Calculated properties

In experiments on TiS2 (C2/m), the volume is 39.12 Å³/atom (diffraction). At the PET-MAD-S 1.6 (machine-learned potential) level, cubic titanium(IV) sulfide (Fd3̄m, cubic) shows a volume of 19.6 Å³/atom.